{"compound": "Tb₂Ta₂C₃", "space_group": "R3̄m, rhombohedral", "method": "r²SCAN", "volume [Å³/atom]": 15.2}
{"compound": "NaInSe₂", "space_group": "R3̄m, rhombohedral", "method": "HSE06", "volume [Å³/atom]": 24.1, "observed": "volume 23.79 Å³/atom (diffraction)"}
{"compound": "Li₄Ti₁₁O₂₄", "space_group": "P1, triclinic", "method": "r²SCAN", "volume [Å³/atom]": 10.8}
{"compound": "CeSn3", "space_group": "Pm-3m", "method": "r2SCAN+rVV10", "volume [Å³/atom]": 25.9, "observed": "volume 26.14 Å³/atom (diffraction)"}
{"compound": "SrPd₂Ga₂", "space_group": "P4/nmm, tetragonal", "method": "r²SCAN", "volume [Å³/atom]": 19.9}
{"compound": "TiMoRe2", "space_group": "Fm-3m", "method": "r²SCAN", "volume [Å³/atom]": 15.1}
{"compound": "BaAg2Ge2", "space_group": "I4/mmm", "method": "r2SCAN+rVV10", "volume [Å³/atom]": 22.6, "observed": "volume 22.42 Å³/atom (diffraction)"}
{"compound": "CaSc₇Hf₁₆N₁₆", "space_group": "Fmmm, orthorhombic", "method": "r²SCAN", "volume [Å³/atom]": 14.2}
{"compound": "HfZn₄", "space_group": "Imma, orthorhombic", "method": "r²SCAN", "volume [Å³/atom]": 15.6}
{"compound": "Ti₃InO", "space_group": "Cmcm, orthorhombic", "method": "r²SCAN", "volume [Å³/atom]": 14.9}
{"compound": "NiAuBi₂", "space_group": "P3̄m1, trigonal", "method": "r²SCAN", "volume [Å³/atom]": 22.5}
{"compound": "BiGaS₃", "space_group": "Ama2, orthorhombic", "method": "HSE06+D3", "volume [Å³/atom]": 24.4}
{"compound": "cadmium selenide", "space_group": "P6₃mc, hexagonal", "method": "r2SCAN+rVV10", "volume [Å³/atom]": 28.4}
{"compound": "ZnSiBiSb", "space_group": "R3m, rhombohedral", "method": "PBEsol", "volume [Å³/atom]": 28.8}
{"compound": "BaCdCl₄", "space_group": "I4₁/a, tetragonal", "method": "r2SCAN+rVV10", "volume [Å³/atom]": 29.3}
{"compound": "MgMnGe", "space_group": "P4/nmm, tetragonal", "method": "r²SCAN", "volume [Å³/atom]": 17.5, "observed": "volume 17.14 Å³/atom (diffraction)"}